{"formula": "Sc6SiSe5", "sg": "C2/m", "xc": "r2SCAN+D3(BJ)-ATM", "volume [Å³/atom]": 20}
{"formula": "Ni3PtSi8", "sg": "Pm-3m", "xc": "r2SCAN", "volume [Å³/atom]": 14}
{"formula": "Ga3Al3SbP2As3", "sg": "Cm", "xc": "vdW-DF2", "volume [Å³/atom]": 25}
{"formula": "rock-salt AlN", "xc": "PBEsol", "volume [Å³/atom]": 8, "expt.": "AlN (P63mc): volume = 10.43 Å³/atom (diffraction)"}
{"formula": "IrPt8", "sg": "I4/mmm", "xc": "PBEsol", "volume [Å³/atom]": 15}
{"formula": "Ba4P2O", "sg": "Cmce", "xc": "r2SCAN", "volume [Å³/atom]": 32}
{"formula": "Cu2CdSnTe4", "sg": "Fmm2", "xc": "r2SCAN", "volume [Å³/atom]": 30}
{"formula": "InAl4P5", "sg": "I-4", "xc": "PET-OMat-S (machine-learned potential)", "volume [Å³/atom]": 22}